Calculated properties

With LDA, we obtain for CrPt5P (space group P4/mmm) (ferromagnetic (100) planes stacked antiferromagnetically) a DOS near EF (about ±0.4 eV) of 0.871 states/eV per atom and a largest local spin magnetic moment μ_spin of 2.759 Bohr magnetons.
With Stillinger-Weber (force field), we obtain for ordered Hg0.4Zn0.6Se0.8Te0.2 (space group Imm2) (remark: without LO-TO splitting) a highest optical phonon frequency at Γ of 323 cm^-1.
Calculations on Ni6HfGe4 (space group P-6m2) with PBEsol yield an E_f of -0.47 eV per atom.
With r2SCAN, we obtain for PbMg2Se2Te (space group Immm) an E_f of -0.99 eV per atom.
With mTASK, we obtain for BeCdHgSe3 (space group P3m1) (at the lattice parameters of BeCdHgS3) a calculated electronic band gap of 1.73 eV.
Calculations on Ba2MnZn2As2O2 (space group I4/mmm) (spins alternating (001) planes) with WC yield a total magnetic moment per atom of 0.00 μB per atom.
With PBEsol, we obtain for LiTaO3 (space group Cmcm) a lowest zone-center optical phonon frequency (negative if imaginary) of 66.26 cm^-1, a direction-averaged optical dielectric constant of 3.263 and a mean long-wavelength refractive index of 1.806. In experiments on LiTaO3 (R3c), the electronic permittivity is 4.53 (single crystal, along c, 300 K, infrared reflectivity fit) and the refractive index is 2.18.
Calculations on Mg2InVO6 (space group R3) with DSH yield a calculated minimum direct energy gap of 4.250 eV.
With SOGGA, we obtain for GeS3 (space group P21/m) (remark: doubtful: the gap is so narrow that the bands may be crossed or inverted) a calculated electronic band gap of 0.14 eV. When GeS3 (amorphous) is measured, the optical gap is 2.73 eV.
With AM05, we obtain for bcc Cu a calculated electronic band gap of 0.00 eV. As measured, Cu (phase not stated) has a band gap of 0 eV (a metal, no gap).
Calculations on Mn5Fe2Co7 (space group P4/mmm) with PBEsol (remark: without LO-TO splitting) yield a highest optical phonon frequency at Γ of 316 cm^-1.
With PBEsol, we obtain for KCN (space group Cc) (at p = 1 GPa) a length of lattice vector a of 7.155 Å, a crystal density of 1.727 g/cc, a ⟨dNN⟩ of 1.708 Å, a min. N–1NN distance of 1.176 Å, a longest N–neighbour distance in the first coordination sphere of 1.176 Å and a volumetric change of -5.558 %. When KCN (Fm-3m) at ambient pressure is measured, the density is 1.5 g/cm³ (298 K).
With LDA, we obtain for WInOCl4 (space group C2/m) (on the lattice of WInOBr4) a calculated electronic band gap of 0.00 eV.
Calculations on MnZn12 (space group Im-3) with BLYP yield a total magnetic moment per atom of 0.20 μB per atom.
Calculations on C3H9ClSn (space group P21/m) (at p = 2 GPa) with mBJ (remark: doubtful) yield a mh* (harmonic average over directions) of 3.485 mₑ.
With rev-vdW-DF2, we obtain for NbSe2 (space group P63/mmc) a DOS near EF (about ±0.4 eV) of 0.618 states/eV per atom.
With r2SCAN, we obtain for ordered In0.5Ga0.5P0.75As0.25 (space group Pm) (+0.75% equibiaxial strain in (001)) an effective mass of electrons of 0.08 mₑ.
Calculations on ordered Hf0.5Ti0.5O2 (space group P-421m) (+1% biaxial strain in (001), no Poisson relaxation) with PBEsol (remark: without LO-TO splitting) yield a highest optical phonon frequency at Γ of 775 cm^-1.
With HSE06, we obtain for Mn3Ge (space group Pm-3n) (at the lattice parameters of Mo3Ge) a calculated electronic band gap of 0.00 eV. Experiment gives unstrained Mn3Ge (phase not stated) a band gap of 0 eV (a metal, no gap).
Calculations on ZrMo3S8 (space group Imm2) with r2SCAN+D3(BJ) yield an E_f of -1.11 eV per atom.
With r2SCAN+D3(BJ), we obtain for C10H4N2S2 (space group P-1) (+1% equibiaxial strain in (010)) a mh* (harmonic average over directions) of 1.814 mₑ, an E_strained − E_unstrained of 0.128 meV atom⁻¹ and a mean in-plane stress σ∥ (positive = tensile) of 0.189 GPa.
With PBEsol, we obtain for BiVSe4 (space group Pnna) (at the lattice parameters of BiTaSe4) a DOS near EF (about ±0.4 eV) of 0.573 states/eV per atom, a spin polarization around the Fermi energy of 27.68 % and a largest local spin magnetic moment μ_spin of 0.546 Bohr magnetons.
With r2SCAN+SOC, we obtain for Au3Cu3Ga2 (space group Pmmm) an E_f of -0.09 eV per atom.
Calculations on ordered Hf0.25Zr1.75N2O (space group Imm2) with SCAN (remark: doubtful: it includes the strain energy of another functional's geometry) yield an E_f of -2.44 eV per atom.
With rVV10, we obtain for C4H8N2S2 (space group C2/c) (at p = 2 GPa) an atomic volume of 8.6 Å3/atom. Experimentally, C4H8N2S2 (C2/c) at ambient pressure has a volume of 9.57 Å³/atom (273 K, diffraction).
Calculations on SbAs5S3Se6 (space group Cm) ([100] axis strained uniaxially by +1.5%) with HSEsol yield a calculated electronic band gap of 0.92 eV.
With HISS, we obtain for CoPd3 (space group I4/mmm) a total magnetic moment per atom of 0.79 μB per atom. In the lab, CoPd3 (alloy, Fm-3m) shows a saturation moment per atom of 0.85 μB (magnetic induction).
Calculations on NiWO4 (space group P2/c) with HSE06 (remark: not the ground state) yield a largest local spin magnetic moment μ_spin of 1.731 Bohr magnetons. When it is measured, the ordered moment is 2.25 μB (single crystal, for Ni, single-crystal neutron diffraction).
With HSE06, we obtain for ordered In0.6Al0.4P0.2Sb0.8 (space group C2) (+3% biaxial strain in (001), no Poisson relaxation) a calculated minimum direct energy gap of 0.632 eV, a mh* (harmonic average over directions) of 0.103 mₑ and a mean in-plane stress σ∥ (positive = tensile) of 3.303 GPa.
Calculations on CaAuGa6 (space group P4/mmm) (at p = 5 GPa) with r2SCAN yield a length of lattice vector a of 4.213 Å, a c lattice constant of 8.218 Å, a crystal density of 7.460 g/cc, a ⟨dNN⟩ of 2.590 Å, a min. Ca–1NN distance of 3.211 Å and a longest Ca–neighbour distance in the first coordination sphere of 3.348 Å.
With HSE06+D3(BJ), we obtain for TaCl3Br (space group C2/m) an atomic volume of 25.0 Å3/atom.
Calculations on Ba3Zn2Pb2Si2 (space group Cm) with MACE-MPA-0 (machine-learned potential) yield an E_f of -0.35 eV per atom.